Computed values

Task: estimate the r²SCAN+rVV10 result for Sb₂POF₁₃ in P2₁/c, no. 14.
Answer: rigidity modulus 6 GPa and E 16 GPa

Task: estimate the r²SCAN+U result for Na₂NiSnO₄ in P2/m, no. 10.
Answer: enthalpy of formation -1.80 eV atom⁻¹

Task: estimate the r²SCAN+rVV10 result for Sc₅SiTe₅ in C2/m, no. 12.
Answer: cell volume per atom 26.1 Å^3/atom

Q: What does r²SCAN+rVV10 give for Na₂PdF₅ in C2/m, no. 12?
A: The enthalpy of formation is -2.29 eV atom⁻¹.

Q: What does r²SCAN+rVV10 give for an In₇BSe₂₀(101̄) slab in Cm, no. 8?
A: The surface formation energy is 0.15 J/m².

Q: What does GW (G0W0@r²SCAN) give for InTi₈Nb₈Sb₇O₄₈ in P1, no. 1 (start: r²SCAN)?
A: The calculated band-gap energy is 3.46 eV.

Q: What does DFT (r2SCAN) give for Nb₂Mn₃Al in P6₃/mmc, no. 194?
A: The maximum local magnetic moment is 2.85 Bohr magnetons, the saturation magnetization is 0.00 T, the modulus of the electron spin polarization P(E_F) is 0.00 % and the min(E_non-FM) − E_FM is -185 meV per magnetic atom.

Task: estimate the the study of adsorption in HSE06+D4 (starting from r²SCAN's structures) result for a Hf₂ZrGe₂(311) slab in Cmmm, no. 65.
Answer: H adsorption energy (HSE06+D4) -1.46 eV, OH adsorption energy (HSE06+D4) -2.598 eV and E_ads(H) − E_ads(OH) (HSE06+D4) 1.14 eV

Q: What does r²SCAN+rVV10 give for AcVO₃ in Pm3̄m, no. 221?
A: The calculated density is 8.79 g cm⁻³, the signed distance to the hull of all other phases (positive above) is 5 meV per atom, the E_coh is 6.82 eV atom⁻¹ and the density of states at the Fermi level is 0.21 per eV per atom.

Task: estimate the hybrid DFT (HSE06) result for Sc3Al5O12 in Ia-3d.
Answer: enthalpy of formation -3.34 eV atom⁻¹

Q: What does r²SCAN+rVV10 give for the (111) surface of C12N2F10 in C2/c?
A: The surface formation energy is 0.12 J/m².

Task: estimate the DFT (r2SCAN) result for Ag₃AuGa in Pnma, no. 62.
Answer: average formation energy E_f for a vacancy set 0.49 eV

Q: What does a fit to the RPA's screening (on r²SCAN's bands) give for Sr₂CaTi₃O₉ in P4/mmm, no. 123?
A: The inverse screening radius is 1.42 Å⁻¹.

Task: estimate the r²SCAN+U result for Ga₂VO₄ in Imma, no. 74.
Answer: total magnetic moment per atom 0.00 μ_B/atom

Q: What does DFT (r2SCAN) give for CaMn₄O₈ in P2₁/c, no. 14?
A: The total magnetic moment per atom is 0.00 μ_B/atom.

Q: What does r²SCAN+rVV10 give for Ni2SbTe in P-6m2?
A: The compression modulus is 119 GPa.

Q: What does r²SCAN+rVV10 give for Ti7VN8 in Fm-3m?
A: The enthalpy of formation is -1.94 eV atom⁻¹.

Q: What does DFT (r2SCAN) give for a CaPd₄P₃(410) slab in Pnma, no. 62?
A: The surface formation energy is 0.81 J/m².

Task: estimate the PET-MAD result for the (121) surface of Cu3Au2 in P4/m.
Answer: adsorption energy of intact H₂O from a machine-learned potential, with geometries optimized by the same potential -0.43 eV

Task: estimate the r²SCAN+rVV10 result for pyrochlore Hg₂Ru₂O₇.
Answer: compression modulus 188 GPa

Experiment gives AgGaS2 (I-42d) a density of 4.72 g/cm³ (chalcopyrite, X-ray).
Q: What does DFT-PBEsol give for chalcopyrite AgGaS₂?
A: The calculated density is 4.79 g cm⁻³ and the signed distance to the hull of all other phases (positive above) is -71 meV per atom.

Task: estimate the r²SCAN+rVV10 result for a Nb₂Cr₂C₃(311̄) slab in C2/m, no. 12.
Answer: work function 4.18 eV

Task: estimate the DFT (r2SCAN) result for the (110) surface of VW in Cmmm.
Answer: surface formation energy 3.49 J/m²

Task: estimate the the study of a defect (r²SCAN+rVV10, against HSE06's band edges) result for interstitial H (Hᵢ) in MgSc₂Se₄ spinel.
Answer: formation energy of H_i⁺ at the VBM 0.62 eV and mid-gap defect formation energy in the most favourable chemical-potential limit 1.63 eV

Q: What does DFT (r2SCAN) give for a ZnMnGeO₄(100) slab in Pnma, no. 62?
A: The ionization potential (IP) is 4.17 eV.

Q: What does DFT (r2SCAN) give for NaCeSe₂ in R3̄m, no. 166 (remark: the magnetic order is undecided)?
A: The maximum local magnetic moment is 1.01 Bohr magnetons, the saturation magnetization is 0.00 T and the min(E_non-FM) − E_FM is 0.0 meV per magnetic atom.

Q: What does the study of doping limits (r²SCAN, against HSE06's band edges) give for rosiaite (PbSb₂O₆)?
A: The n-type doping limit (E_CBM − E_F) is -0.30 eV and the E_pin(p-type) − E_VBM is 0.10 eV.

Q: What does DFT (r2SCAN) give for ZrFe₃Ge₂ in P6/mmm, no. 191?
A: The compression modulus is 148 GPa.

Task: estimate the DFT (r2SCAN) result for the (010) surface of Nd3Ni2Ga3 in Cmcm (no spin).
Answer: work function 2.68 eV

Task: estimate the DFT (r2SCAN) result for the (001) surface of Ti2WIn in Fm-3m (slab: large).
Answer: F adsorption energy (r2SCAN) -2.837 eV

Experiment gives AgBi3S5 (C2/m) a band gap of 0.6 eV (polycrystal, 295 K, diffuse reflectance absorption edge).
Task: estimate the HSE06 with spin-orbit coupling result for AgBi₃S₅ in C2/m, no. 12.
Answer: calculated band-gap energy 0.60 eV

Task: estimate the DFT (r2SCAN) result for BiInTe in Pnma, no. 62.
Answer: electron effective mass for density of states calculations 0.38 m0, density of states effective mass of holes m_dh 1.46 m0, r²SCAN mean hole effective mass m_h* 0.64 m0, closest approach in energy of the next band to the lowest conduction band in the vicinity of the CBM 0.67 eV, lightest principal electron mass 0.09 m0 and electron effective mass in the heaviest direction 0.85 m0